| Compound | Symmetry | Case | Theory | Cell volume per atom [Å3/atom] | lab value |
|---|---|---|---|---|---|
| PdFe3Ba2As4 | No. 132 | - | r²SCAN | 21.6 | - |
| Mo2O5 | No. 7 | - | r²SCAN+U | 17.6 | - |
| Bi2ZnZr | No. 183 | - | r²SCAN+rVV10 | 26.5 | - |
| IrReTi2 | No. 123 | - | r²SCAN | 14.9 | - |
| Co3Ge | No. 123 | - | r²SCAN | 11.5 | - |
| α-Ga | - | spin-paired calculation | r²SCAN | 19.2 | Ga (Cmce): volume 19.47 Å³/atom (diffraction) |
| CoBi2O5 | No. 36 | - | r²SCAN+U+rVV10 | 14.3 | - |
| TaO2 | No. 225 | - | r²SCAN | 10.3 | TaO2 (I41/a): volume 11.31 Å³/atom (diffraction) |
| WMgN2 | No. 11 | - | r²SCAN | 10.0 | - |
| Al4CoFe3 | No. 139 | - | r²SCAN | 12.2 | - |
| Pt3S2 | No. 47 | - | r²SCAN+rVV10 | 17.7 | - |
| Nb2NiN4 | No. 91 | - | r²SCAN | 11.8 | - |
| IrBiYO5 | No. 2 | - | r²SCAN+rVV10 | 13.2 | - |
| MnF6 | No. 2 | - | r²SCAN+U+rVV10 | 11.9 | - |
| WAl2As4 | P21 | - | r²SCAN+rVV10 | 20.1 | - |
| half-Heusler BiMgLi | - | - | r²SCAN | 25.8 | - |